Calculated properties

Task: estimate the GGA-PBE result for elpasolite InAgCs₂Cl₆ (P = 1.5 GPa).
Answer: unit-cell parameter a 10.47 Å, ρ 4.056 g/cc, mean nearest-neighbor separation 2.791 Å, shortest Cl–neighbor distance in the first coordination shell 2.545 Å, longest Cl–neighbour distance in the first coordination sphere 2.691 Å and volumetric strain -5.036 %
As measured, InAgCs2Cl6 (cubic double perovskite (elpasolite), Fm-3m) at ambient pressure has a = 10.47 Å (300 K, powder XRD).

Q: What does GGA-PBE give for AlBN₂ (P3m1, No. 156) (ε_biax = -2.4% in the (0001) plane)?
A: The unit-cell parameter a is 2.802 Å, the unit-cell edge length c is 4.725 Å, the ρ is 3.400 g/cc, the mean nearest-neighbor separation is 1.635 Å, the shortest N–neighbor distance in the first coordination shell is 1.523 Å and the longest N–neighbour distance in the first coordination sphere is 1.899 Å.

Q: What does GGA-PBEsol give for low quartz (SiO₂) (ε_biax = +1.2% in the (0001) plane)?
A: The unit-cell parameter a is 5.018 Å, the unit-cell edge length c is 5.445 Å, the ρ is 2.521 g/cc, the mean nearest-neighbor separation is 1.621 Å, the shortest O–neighbor distance in the first coordination shell is 1.621 Å and the longest O–neighbour distance in the first coordination sphere is 1.624 Å.
Experimentally, unstrained SiO2 (quartz, P3221) has a = 4.91, c = 5.41 Å (powder, natural mineral in iron ore, XRD Rietveld refinement). Experimentally, unstrained SiO2 (α-quartz (low quartz), P3121) has a density of 2.65 g/cm³.

Task: estimate the PBE+D3(BJ) result for PtHfSe₄ (P2/m, No. 10) (ε_biax = -0.8% in the (100) plane).
Answer: unit-cell parameter a 5.923 Å, lattice constant b 3.713 Å, unit-cell edge length c 6.061 Å, ρ 8.596 g/cc, mean nearest-neighbor separation 2.573 Å and shortest Pt–neighbor distance in the first coordination shell 2.542 Å

Q: What does GGA-PBE give for AuInS₃ (C2/c, No. 15)?
A: The unit-cell parameter a is 5.443 Å, the lattice constant b is 12.12 Å, the unit-cell edge length c is 7.412 Å, the ρ is 5.878 g/cc, the mean nearest-neighbor separation is 2.424 Å and the conventional unit cell angle β is 109.4 deg.

Task: estimate the GGA-PBEsol result for Ni₈SiGe₇ (Pm, No. 6) (ε_biax = +1.6% in the (001) plane).
Answer: unit-cell parameter a 5.404 Å, lattice constant b 3.470 Å, unit-cell edge length c 11.22 Å, ρ 7.940 g/cc, mean nearest-neighbor separation 2.328 Å and shortest Ni–neighbor distance in the first coordination shell 2.275 Å

Task: estimate the GGA-PBEsol result for alpha-V₂O₅ (ε_biax = +1% in the (100) plane).
Answer: unit-cell parameter a 3.520 Å, lattice constant b 11.65 Å, unit-cell edge length c 4.378 Å, ρ 3.366 g/cc, mean nearest-neighbor separation 1.691 Å and shortest O–neighbor distance in the first coordination shell 1.583 Å
Measurements on V2O5 (Pmmn) find a = 11.51, c = 4.37 Å (single crystal, on the paper's own axes). Measurements on unstrained V2O5 (rhombic, Pmmn) find a density of 3.357 g/cm³ (291 K).

Task: estimate the r2SCAN+rVV10 result for ScGeSbTe4 (R3m).
Answer: unit-cell parameter a 4.172 Å, unit-cell edge length c 41.95 Å, ρ 5.907 g/cc, mean nearest-neighbor separation 2.895 Å, shortest Sb–neighbor distance in the first coordination shell 2.943 Å and longest Sb–neighbour distance in the first coordination sphere 3.262 Å

Q: What does GGA-PBE give for alpha-Sn (Fd-3m)?
A: The unit-cell parameter a is 6.636 Å, the ρ is 5.397 g/cc and the mean nearest-neighbor separation is 2.873 Å.
Experiment gives Sn (Fd-3m) a = 6.49 Å (293 K, semiconducting tin) and a density of 5.75 g/cm³ (gray tin).

Q: What does GGA-PBEsol give for CdMgC₁₂ (P6/mmm, No. 191) (P = 10 GPa)?
A: The unit-cell parameter a is 4.268 Å, the unit-cell edge length c is 8.826 Å, the ρ is 3.349 g/cc, the mean nearest-neighbor separation is 1.589 Å, the shortest Mg–neighbor distance in the first coordination shell is 2.297 Å and the longest Mg–neighbour distance in the first coordination sphere is 2.297 Å.

Task: estimate the r2SCAN meta-GGA result for B2 AuLi (remark: doubtful).
Answer: unit-cell parameter a 3.079 Å, mean nearest-neighbor separation 2.667 Å, shortest Li–neighbor distance in the first coordination shell 2.667 Å and longest Li–neighbour distance in the first coordination sphere 2.667 Å

Task: estimate the GGA-PBEsol result for ZnCdMg₂O₄ (P4/mmm, No. 123) (ε_biax = +2% in the (110) plane).
Answer: unit-cell parameter a 4.416 Å, unit-cell edge length c 4.490 Å, ρ 5.511 g/cc, mean nearest-neighbor separation 2.208 Å, shortest Mg–neighbor distance in the first coordination shell 2.208 Å and longest Mg–neighbour distance in the first coordination sphere 2.245 Å

Task: estimate the GGA-PBEsol result for rhombohedral BiAlO3 (R3c).
Answer: unit-cell parameter a 5.374 Å, unit-cell edge length c 13.30 Å, ρ 8.507 g/cc, mean nearest-neighbor separation 1.974 Å, shortest Al–neighbor distance in the first coordination shell 1.886 Å and longest Al–neighbour distance in the first coordination sphere 1.971 Å
Measurements on it find a = 5.375, c = 13.391 Å (powder) and a density of 8.201 g/cm³ (perovskite, from unit-cell volume).

Task: estimate the GGA-PBE result for Sn₂Zn₄SiGeN₈ (P1, No. 1) (ε_biax = -2% in the (001) plane).
Answer: unit-cell parameter a 5.244 Å, lattice constant b 5.545 Å, unit-cell edge length c 6.698 Å, ρ 6.068 g/cc, mean nearest-neighbor separation 1.898 Å and shortest Zn–neighbor distance in the first coordination shell 2.019 Å

Q: What does GGA-PBE give for CuGd₂O₄ (I4/mmm, No. 139)?
A: The unit-cell parameter a is 3.912 Å, the unit-cell edge length c is 11.97 Å, the ρ is 8.011 g/cc and the mean nearest-neighbor separation is 2.146 Å.
In the lab, CuGd2O4 (I4/mmm) shows a = 3.89, c = 11.85 Å (tetragonal).

Q: What does GGA-PBE give for Be₄Se₃S (P4̄3m, No. 215) (ε_biax = -1% in the (111) plane)?
A: The unit-cell parameter a is 5.078 Å, the ρ is 3.868 g/cc, the mean nearest-neighbor separation is 2.165 Å, the shortest S–neighbor distance in the first coordination shell is 2.131 Å, the longest S–neighbour distance in the first coordination sphere is 2.147 Å and the relative change in the (111) interplanar spacing is 0.382 %.

Q: What does PBE+D3(BJ) give for tetragonal BiOCl (P4/nmm, No. 129) (under uniaxial strain of +1% in the [001] direction)?
A: The unit-cell parameter a is 3.901 Å, the unit-cell edge length c is 7.401 Å, the ρ is 7.681 g/cc, the mean nearest-neighbor separation is 2.575 Å, the shortest O–neighbor distance in the first coordination shell is 2.331 Å and the longest O–neighbour distance in the first coordination sphere is 2.331 Å.
As measured, unstrained BiOCl (P4/nmm) has a density of 7.72 g/cm³ (288 K). As measured, unstrained BiOCl (bismoclite, P4/nmm) has a = 3.9, c = 7.38 Å (X-ray diffraction).

Task: estimate the PBE+D3(BJ) result for Pt₂VSe₄Te₂ (P3̄m1, No. 164) (P = 6 GPa).
Answer: unit-cell parameter a 3.752 Å, unit-cell edge length c 14.80 Å, ρ 9.317 g/cc, mean nearest-neighbor separation 2.550 Å, shortest Se–neighbor distance in the first coordination shell 2.537 Å and longest Se–neighbour distance in the first coordination sphere 2.538 Å

Task: estimate the GGA-PBE result for Zr₅SrBa₄O₁₅ (Cmmm, No. 65).
Answer: unit-cell parameter a 5.965 Å, lattice constant b 29.80 Å, unit-cell edge length c 4.216 Å, ρ 5.907 g/cc and mean nearest-neighbor separation 2.276 Å

Q: What does GGA-PBE give for an isolated sheet of MoTaTe₄?
A: The unit-cell parameter a is 3.616 Å, the lattice constant b is 6.256 Å, the mean nearest-neighbor separation is 2.761 Å, the z_max − z_min of the atomic positions is 3.786 Å, the shortest Te–neighbor distance in the first coordination shell is 2.748 Å and the longest Te–neighbour distance in the first coordination sphere is 2.819 Å.

Task: estimate the GGA-PBEsol result for NaLiH2 (P4/mmm) (+1% biaxial strain in the (001) plane).
Answer: unit-cell parameter a 3.189 Å, unit-cell edge length c 4.430 Å, ρ 1.178 g/cc, mean nearest-neighbor separation 2.215 Å, shortest H–neighbor distance in the first coordination shell 2.215 Å and longest H–neighbour distance in the first coordination sphere 2.255 Å

Q: What does GGA-PBE give for Cd2HgZnSe4 (Cm) (-2% biaxial strain in the (001) plane)?
A: The unit-cell parameter a is 14.00 Å, the lattice constant b is 4.216 Å, the unit-cell edge length c is 7.613 Å, the ρ is 6.026 g/cc, the mean nearest-neighbor separation is 2.571 Å and the shortest Hg–neighbor distance in the first coordination shell is 2.687 Å.

Q: What does r2SCAN meta-GGA give for RuMoV₂ (Fm3̄m, No. 225)?
A: The unit-cell parameter a is 6.046 Å, the ρ is 8.985 g/cc, the mean nearest-neighbor separation is 2.618 Å, the shortest Ru–neighbor distance in the first coordination shell is 2.618 Å and the longest Ru–neighbour distance in the first coordination sphere is 2.618 Å.

Q: What does r2SCAN meta-GGA give for AgLa₃SiS₇ (P6₃, No. 173) (under uniaxial strain of -1.5% in the [0001] direction)?
A: The unit-cell parameter a is 10.53 Å, the unit-cell edge length c is 5.732 Å, the ρ is 4.686 g/cc, the mean nearest-neighbor separation is 2.428 Å, the shortest S–neighbor distance in the first coordination shell is 2.093 Å and the longest S–neighbour distance in the first coordination sphere is 2.448 Å.
In experiments on unstrained AgLa3SiS7 (hexagonal, P63), a = 10.421 Å.